When Sc4TiCd5 (space group P4/mmm, No. 123) is calculated with r2SCAN (remark: doubtful), the volume is 21.2 Å^3/atom.

When In2Au2Sn3 (space group I4/mmm, No. 139) is calculated with PET-OMat-S (machine-learned potential), the volume is 24.7 Å^3/atom.

We ran MACE-MPA-0 (machine-learned potential) on SbN3 (space group R3, No. 146) and found that its volume is 14.4 Å^3/atom.

When AuSi4Sb2 (space group C2/m) (+1% biaxial strain in the (001) plane) is calculated with r2SCAN, the volume is 22.0 Å^3/atom.

We ran PET-OMat-S (machine-learned potential) on La2AlSi (space group Amm2, No. 38) (-1.5% biaxial strain in the (010) plane) and found that its volume is 26.8 Å^3/atom.

We ran r2SCAN on Ir2AgCu3Al2 (space group R3m, No. 160) (+1% biaxial strain in the (0001) plane) and found that its volume is 13.5 Å^3/atom.

When Hg2Zn3S2Te3 (space group R3m) (-1.5% uniaxial strain along [1-100]) is calculated with Stillinger-Weber (force field), the volume is 26.6 Å^3/atom.

When InB6N4P3 (space group Imm2, No. 44) is calculated with PBEsol, the volume is 9.4 Å^3/atom.

When nitrogen(IV) oxide (space group P-1, No. 2) (at 1.5 GPa) is calculated with PET-MAD-S 1.6+D3(BJ) (machine-learned potential), the volume is 11.7 Å^3/atom. In the lab, NO2 (P21/c) at ambient pressure shows a volume of 13.54 Å³/atom (228 K, diffraction).

When In5AlP3Sb3 (space group Amm2, No. 38) is calculated with r2SCAN, the volume is 24.3 Å^3/atom.

We ran PET-OMat-S (machine-learned potential) on MnCu2NiTe4 (space group P-42m, No. 111) and found that its volume is 24.5 Å^3/atom.

When C6F4I2 (space group P21/c, No. 14) (at 0.5 GPa) is calculated with rVV10, the volume is 16.6 Å^3/atom. Measurements on C6F4I2 (P21/c) at ambient pressure find a volume of 17.39 Å³/atom (180 K, diffraction).

When orthorhombic palladium monosilicide (+1.5% uniaxial strain along [010]) is calculated with PBEsol, the volume is 14.6 Å^3/atom. When unstrained PdSi (Pnma) is measured, the volume is 14.51 Å³/atom (diffraction).

When SrCdTi2N4 (space group P4mm, No. 99) is calculated with r2SCAN, the volume is 13.8 Å^3/atom.

When In4GaP3As2 (space group Cm) is calculated with PET-MAD-S 1.6 (machine-learned potential), the volume is 25.6 Å^3/atom.

We ran MEAM (force field) on MnFe3 (space group Pmmn, No. 59) and found that its volume is 11.9 Å^3/atom.